Simulation summary

compound	space group	functional	atomic volume [Å³ per atom]	expt.
tetragonal Fe₅Ni₄	I4/mmm, tetragonal	DFT-r2SCAN	11.3	-
HfAuZn	P-62m	DFT-r2SCAN	17.8	-
monoclinic Mn₂Pu₅S₁₂	C2/m, monoclinic	DFT-r2SCAN	22.9	-
cubic BaLaB₁₂	Fm3̄m, cubic	DFT-r2SCAN	10.6	-
K5PtAuO2	P4/mmm	r2SCAN+rVV10	27.6	-
orthorhombic BaHo₂ZnO₅	Pnma, orthorhombic	DFT-r2SCAN	13.6	volume = 13.87 Å³/atom (diffraction)
Sr3CoRuO6	C2/c	r2SCAN+U	13.6	-
tetragonal Li₂Ti₂Ir₂GaSi	P4̄m2, tetragonal	DFT-r2SCAN	13.6	-